Computed values

According to GGA-PBE, KHf3O5N [Pmc21] has a volume of 12.9 Å³/atom.
At the HSEsol level, KAlS2 [I-42d, no. 122] shows a volume of 24.5 Å³/atom.
According to GGA-PBE, rock-salt YTe [Fm-3m] has a density of 6.13 g/cm³, an energy above competing phases of 38 meV/atom, a cohesive energy of 4.62 eV/atom and a states at Fermi level of 0.61 per eV per atom.
According to r²SCAN+rVV10, Ag3FeI6 [R-3, no. 148] has a largest atomic moment of 3.80 μB, a magnetisation of 0.00 T and a lead of parallel spins over the best other order of -17 meV per magnetic atom.
At the r2SCAN meta-GGA level, Na3Cr4O8 [R3m] shows a formation energy of -2.25 eV/atom.
At the r²SCAN+U level, NiMnFe2O6 [R3, no. 146] shows a formation energy of -1.64 eV/atom.
According to r2SCAN meta-GGA, KPb2O4 [P2/m, no. 10] has a density of 6.51 g/cm³, a cohesive energy of 3.68 eV/atom and a states at Fermi level of 0.29 per eV per atom.
According to r2SCAN meta-GGA, Ce3PbB [Pm-3m, no. 221] has a net magnetic moment of 0.59 μB/atom.
According to r2SCAN meta-GGA, CdMnS2 [Pna21] has a density of 4.12 g/cm³, an energy above competing phases of 3 meV/atom and a cohesive energy of 3.51 eV/atom.
At the r2SCAN meta-GGA level, LiLaReO5 [C2/c, no. 15] shows a net magnetic moment of 0.00 μB/atom.
According to r2SCAN meta-GGA, Sr2CO4 [Pnma, no. 62] has a density of 4.96 g/cm³, an energy above competing phases of 60 meV/atom and a cohesive energy of 5.77 eV/atom.
According to r2SCAN meta-GGA, Mg2TaN3 [Cmc21, no. 36] has a density of 5.70 g/cm³, an energy above competing phases of 51 meV/atom and a cohesive energy of 5.56 eV/atom.
At the r2SCAN meta-GGA level, Sr3Ru2Tc2O12 [P-4, no. 81] shows a volume of 12.4 Å³/atom.
At the GGA-PBE level, LiUIr2 [Fm-3m, no. 225] shows a density of 15.36 g/cm³, an energy above competing phases of 91 meV/atom, a cohesive energy of 6.00 eV/atom and a states at Fermi level of 1.58 per eV per atom.
At the PBE0 level, BeAl2O4 [R3m, no. 160] shows a theoretical least direct gap of 9.37 eV, a density of 3.73 g/cm³ and an energy above competing phases of 39 meV/atom. When BeAl2O4 (Pnma) is measured, the band gap is 9.0 eV (single crystal, 300 K, estimate from VUV reflection and luminescence excitation spectra) and the density is 3.7 g/cm³.
According to r²SCAN+U, O'3-NaNiO2 has a volume of 9.8 Å³/atom. Experiment gives NaNiO2 (C2/m) a volume of 9.98 Å³/atom (diffraction).
At the r2SCAN meta-GGA level, CsBrO3 [R3m] shows a net magnetic moment of 0.00 μB/atom.
At the r²SCAN+rVV10 level, cubic perovskite BaZrS3 shows a density of 4.28 g/cm³, an energy above competing phases of 36 meV/atom and a cohesive energy of 5.61 eV/atom.
At the r²SCAN+U level, Ba2FeReO6 [I4/mmm, no. 139] shows a density of 7.59 g/cm³, an energy above competing phases of -32 meV/atom and a states at Fermi level of 0.28 per eV per atom.
According to r²SCAN+U, Co(OH)2 [C2/m] has a net magnetic moment of 0.00 μB/atom.
At the r2SCAN meta-GGA level, Gd2CI [P63/mmc, no. 194] shows a density of 7.98 g/cm³, an energy above competing phases of -65 meV/atom, a cohesive energy of 5.13 eV/atom and a states at Fermi level of 0.26 per eV per atom.
At the r²SCAN+rVV10 level, Y2Te3 [C2/m] shows a theoretical least direct gap of 1.58 eV.
At the GGA-PBE level, ScTi2Fe2Al3 [P4mm, no. 99] shows a net magnetic moment of 0.03 μB/atom.
At the HSE06 hybrid DFT level, Na3BO3 [Pmmn, no. 59] shows a theoretical least direct gap of 4.49 eV, a density of 2.39 g/cm³ and an energy above competing phases of 105 meV/atom.
At the r²SCAN+U level, CoPa2O6 [Pbcn, no. 60] shows a volume of 12.5 Å³/atom.
According to HSE06 hybrid DFT, CeZr2O6 [P42/nmc, no. 137] has a theoretical band gap of 3.94 eV.
According to r2SCAN meta-GGA, MoSi [P4/nmm, no. 129] has a density of 7.38 g/cm³, an energy above competing phases of 56 meV/atom and a states at Fermi level of 0.29 per eV per atom.
According to r2SCAN meta-GGA, SrOs2Si2 [I4/mmm] has a density of 9.56 g/cm³, a cohesive energy of 6.00 eV/atom and a states at Fermi level of 0.434 per eV per atom.
According to r2SCAN meta-GGA, WBe2B2 [I4/mmm, no. 139] has a shear modulus of 185 GPa and a Young's modulus of 445 GPa.
At the r²SCAN+rVV10 level, Ta5C4 [P-3m1, no. 164] shows a formation energy of -0.72 eV/atom.
At the GGA-PBE level, EuGa [C2/m] shows a volume of 26.0 Å³/atom. Experimentally, EuGa (P-1) has a volume of 27.53 Å³/atom (diffraction).
According to r²SCAN+U, monoclinic double perovskite La2MnFeO6 has a formation energy of -2.91 eV/atom.